Computed values

r2SCAN meta-GGA predicts that LiCuCl2 (R-3m) has a magnetization M of 0.0 μ_B/atom.
Our DFT code (r²SCAN) gives GaAs–GaP alloy (40% GaP) doped with Be to 10^17.9 cm⁻³ and grown at 900 °C at anion share 0.4 (remark: in holes, at the solubility limit) a log10 doping limit (cm⁻³) of 20.41.
r2SCAN meta-GGA predicts that NiZrP (P6₃/mmc, #194) has a heat of formation of -1.3 eV atom⁻¹.
Our DFT code (r²SCAN) predicts that ZnO, doped with 10^16.7 cm⁻³ Na, grown at 725 °C with anion share 1 and 10^−2 bar of hydrogen (remark: hydrogen from H2 or its compound with the anion, whichever gives it the lower chemical potential) has an electron chemical potential at 300 K of 0.226 eV, a thermal ionisation energy of the acceptor of 0.234 eV, a common logarithm of the solubility per cubic centimeter of 20.21 and a supersaturation expressed as a chemical potential difference of -1.16 eV.
Experimentally, GeS (Pnma) has a formation enthalpy of -17 kcal/mol (298 K). vdW-DF3-opt2 predicts that orthorhombic germanium(II) sulfide (Pnma, #62) has a heat of formation of -0.3 eV atom⁻¹.
r2SCAN meta-GGA predicts that Mg₃BN₃ (magnesium boronitride) (P6₃/mmc, #194) has a magnetization M of 0.0 μ_B/atom.
r2SCAN meta-GGA gives Ba4O3Cl2 (P-3m1) a magnetization M of 0.0 μ_B/atom.
r²SCAN+rVV10 predicts that tetragonal strontium titanium trioxide has a magnetization M of 0.0 μ_B/atom.
r2SCAN meta-GGA gives a (100)-oriented IrLu₃ surface (Pnma, #62) a specific surface energy of 1.2 J/m².
r2SCAN meta-GGA predicts that Co2PbP2 (I4/mmm) has a heat of formation of -0.2 eV atom⁻¹.
HSE06+D3 predicts that ZrCl2 (R-3m) has a computed E_g^dir of 2.10 eV, a crystallographic density D_x of 4.40 g/cm^3 and a decomposition energy ΔE_d (compound minus competing phases) of -110 meV atom⁻¹.
r²SCAN+U predicts that a neutral oxygen vacancy in MnBi₂O₆ (P312, #149) (under oxygen-rich conditions) has an E_form of 1.8 eV.
HSE06 hybrid DFT predicts that ilmenite-type zinc metagermanate (R3̄, #148) has a computed band gap E_g of 4.5 eV.
HSE06 hybrid DFT gives orthorhombic scandium(III) molybdate a computed E_g^dir of 5.24 eV.
HSE06 defect energies in mass action predicts that Nb-doped MoSe₂ (10^16.77 cm⁻³) grown at 440 °C with an anion share of 0 has a log10 hole carrier concentration (cm-3) of 16.46, a common logarithm of the solubility per cubic centimeter of 19.53 and a supersaturation expressed as a chemical potential difference of -0.669 eV.
Experimentally, BP (phase not stated) has a formation enthalpy of -27.6 kcal/mol (298 K, crystalline, fluorine bomb calorimetry). r2SCAN meta-GGA predicts that wurtzite boron monophosphide (P6₃mc, #186) has a heat of formation of -0.5 eV atom⁻¹.
Our DFT code (PBEsol) predicts that SiO2: α-quartz with 1 N and 1 O added, structure d92c02 has a relative energy (starting structure = 0) of -4.30 eV.
Our DFT code (LDA) gives Sn in Si(001) at +3.5% strain under Cl at Δμ = −0.45 eV an E_surf of 0.781 J/m², a mean surface stress τ of 0.340 N/m, a distance in chemical potential to a phase boundary of 0.41 eV and an energy change on segregation of -0.109 eV.
r2SCAN meta-GGA predicts that CaBe2Ge2-type Pt₂LaGe₂ has a V/N of 19 Å³/atom.
In the lab, MgH2 (P42/mnm) shows a formation enthalpy of -73.2 kJ/mol, or -0.253 eV/atom (α, rutile). r2SCAN meta-GGA predicts that alpha-magnesium dihydride (P4₂/mnm, #136) has a heat of formation of -0.3 eV atom⁻¹.
effective-mass theory with HSE06 parameters and dopant level gives GaP (dopant: Mg, doping level: 1×10¹⁴/cm³, strain: +0.6%) an impurity ionization energy of 43.5 meV and a r_rms of 2.55 nm.
Experiment gives NaTaO3 (Pnma) a volume of 12.54 Å³/atom (diffraction). r2SCAN meta-GGA gives NaTaO₃ (sodium metatantalate) (R3̄, #148) a V/N of 13 Å³/atom.
r2SCAN meta-GGA predicts that Eu2O2I (P-3m1) (face: (0 0 1)) has a mean surface energy of the equilibrium morphology of 0.46 J/m², an equilibrium morphology flatness of 1.12, an equilibrium crystal shape (ECS) elongation of 1, a sphericity Ψ of the equilibrium particle shape of 0.86, an E_f of a 5 nm nanoparticle of -2.797 eV atom⁻¹ and an A({0001})/A_total from the Wulff construction of 25 %.
r2SCAN meta-GGA predicts that Ba2BiInO6 (I4/mmm) has a crystallographic density D_x of 7.59 g/cm^3, a decomposition energy ΔE_d (compound minus competing phases) of 12 meV atom⁻¹ and a cohesion energy of 4.71 eV atom⁻¹.
Quantum ESPRESSO (ultrasoft) predicts that Pt/Co2/Ag3 has an electron work function of 4.74 eV.
GGA-PBE gives Lu2Y2ON3 (P4/mmm) a crystallographic density D_x of 8.75 g/cm^3, a decomposition energy ΔE_d (compound minus competing phases) of -1 meV atom⁻¹, a cohesion energy of 6.51 eV atom⁻¹ and an electronic density of states at the Fermi level N(E_F) of 0.15 per eV per atom.
Our DFT code (PBE-D3) gives Me3GeNHMe at 120 °C an E_saddle (oxide) of 0.07 eV, a reaction energy on the oxide surface of -0.57 eV and a log₁₀ S (selectivity for oxide) of 10.0.
When Li2TeO4 (P4122) is measured, the volume is 10.82 Å³/atom (diffraction). the learned potential PET-MAD, at its own relaxed structure and not DFT's gives Li₂TeO₄ (lithium tellurate) (C2/c, #15) a volume V after geometry optimisation with a machine-learned force field of 10.77 Å³/atom, a ML-potential energy of formation for structures optimised with the same potential of -1.657 eV atom⁻¹ and a ML-potential decomposition energy (negative if stable, all structures relaxed with the same potential) of -57 meV atom⁻¹.
GGA-PBE predicts that PtBa₂ (R3̄m, #166) has a V/N of 46 Å³/atom.
r²SCAN+rVV10 predicts that HgCrO₄ (mercury(II) chromate) (Cmcm, #63) has a V/N of 15 Å³/atom.
GGA-PBE gives Os₂Th₂I (P6̄m2, #187) a heat of formation of -0.5 eV atom⁻¹.
the learned potential PET-MAD, at its own relaxed structure and not DFT's gives PtCa₃C (Pm3̄m, #221) a volume V after geometry optimisation with a machine-learned force field of 23.02 Å³/atom, a ML-potential energy of formation for structures optimised with the same potential of -0.117 eV atom⁻¹ and a ML-potential decomposition energy (negative if stable, all structures relaxed with the same potential) of 483 meV atom⁻¹.